Computed values

formula, symmetry, case, method, remark, result, observed
FeVSb2O8F2, P-1, -, WC, -, volume 12.8 Å^3/atom, -
IrNiCo₈, P3m1, -, mTASK, -, average DOS within approximately ±0.2 eV of the Fermi level 0.689 states/eV per atom; degree of spin polarisation around E_F -55.90 %; maximum site-projected spin moment 1.968 μB, -
Al₆AgBa, P4/mmm, cell parameters taken from BaAgZn₆, r2SCAN, -, average DOS within approximately ±0.2 eV of the Fermi level 0.258 states/eV per atom, -
RbCN, Pmmn, cell parameters taken from KCN, HSE06, -, calculated energy gap 6.60 eV, -
Al₄Co₃Ru, P4/mmm, -, r2SCAN, -, C33 364.5 GPa; C44 149.6 GPa; Poisson's ratio from the Hill-averaged bulk and shear moduli 0.224; polycrystalline P-wave velocity 7.522 km s⁻¹; polycrystalline transverse sound velocity 4.487 km s⁻¹; elastic Debye temperature θ_D 649.5 K, -
BiInSe₂, R3m, +1% uniaxial strain parallel to [1-100], r²SCAN+rVV10, -, volume 29.3 Å^3/atom, -
A15 V3Sn, Pm-3n, -1.5% biaxial strain in the (111) plane, HSE06, -, calculated energy gap 0.00 eV, "unstrained V3Sn (A15, Pm-3n): band gap = 0 eV (a metal, no gap)"
Pb₂Pd₂Nd, I4/mmm, -, mBEEF, not the ground state, net magnetization 0.79 μB/atom, -
Al₁₀MgO₁₆, R3m, -0.8% uniaxial strain parallel to [1-100], HSE06, -, calculated energy gap 6.62 eV, -
Ir₁₂FeMn₃, Im-3m, -, PBEsol, doubtful, net magnetization 0.35 μB/atom, -
AgSbF₄, Pmn2₁, -, PBEsol, -, volume 13.7 Å^3/atom, -
In₃Al₃P₂N₃Sb, Pmm2, "+1% biaxial strain in (100), no Poisson relaxation", PBEsol, -, average DOS within approximately ±0.4 eV of the Fermi level 0.262 states/eV per atom; E(ε) − E(0) 2.123 meV/atom; avg. in-plane stress (+ = tension) 2.032 GPa, -
NbTi₃N, Pm-3m, cell parameters taken from Hf₃NbN, HSE06, -, average DOS within approximately ±0.2 eV of the Fermi level 0.429 states/eV per atom, -
GaBi₂Zr₃, Cmcm, -, r2SCAN, -, volume 23.9 Å^3/atom, -
In₂La₄O, I4/mmm, -, HSE06, -, average DOS within approximately ±0.2 eV of the Fermi level 0.407 states/eV per atom; Voigt–Reuss–Hill shear modulus 29.11 GPa; Young's modulus (Voigt–Reuss–Hill average) 74.53 GPa; C11 111.7 GPa; C12 39.09 GPa; C13 33.41 GPa, -
monoclinic AgCNS, -, under +2.25% shear between [100] and [010], GW (G0W0@r²SCAN), -, calculated energy gap 3.79 eV, "AgCNS (C2/c): band gap = 3.4 eV (powder, nanostructure, diffuse reflectance)"